- Mg$_2$CdZnO$_4$ (P4/mmm, #123), (100) plane strained biaxially by -1.5%: DFT-PBE V/N 11 Å^3/atom
- PHF$_2$ (P2$_1$2$_1$2$_1$, #19), (001) plane strained biaxially by +2%: PET-MAD-S 1.6+D3(BJ) (machine-learned potential) V/N 14 Å^3/atom
- WCS (C2/m): DFT-r2SCAN V/N 12 Å^3/atom
- HfSiC$_2$ (P6$_3$mc, #186): PBE+SOC V/N 13 Å^3/atom
- NaLaZr2O6 (Pmma), +1.2% biaxial strain in the (010) plane: CHGNet 0.3.0 (machine-learned potential) V/N 14 Å^3/atom
- Al$_4$P$_2$AsSb (Pmm2, #25), under 4 GPa pressure: GFN1-xTB (tight binding) V/N 21 Å^3/atom
- NaLuVO$_4$ (I4mm, #107): PET-OMat-S (machine-learned potential) V/N 12 Å^3/atom
- In3GaNAs3 (Pmm2): GFN1-xTB (tight binding) V/N 23 Å^3/atom
- 1T-HfSe2 (P-3m1), -1% uniaxial strain along [11-20]: PET-OMat-S+D3(BJ) (machine-learned potential) V/N 24 Å^3/atom
- bcc Li, starting from the I-43d structure: DFT-PBEsol V/N 20 Å^3/atom; vs lab value: volume = 21.61 Å³/atom (293 K, diffraction)
- MoCrSb$_4$ (P2, #3), (010) plane strained biaxially by -3%: PET-OMat-S (machine-learned potential) V/N 23 Å^3/atom
- Al3InN4 (Cm), +0.75% uniaxial strain along [010]: DFT-r2SCAN V/N 12 Å^3/atom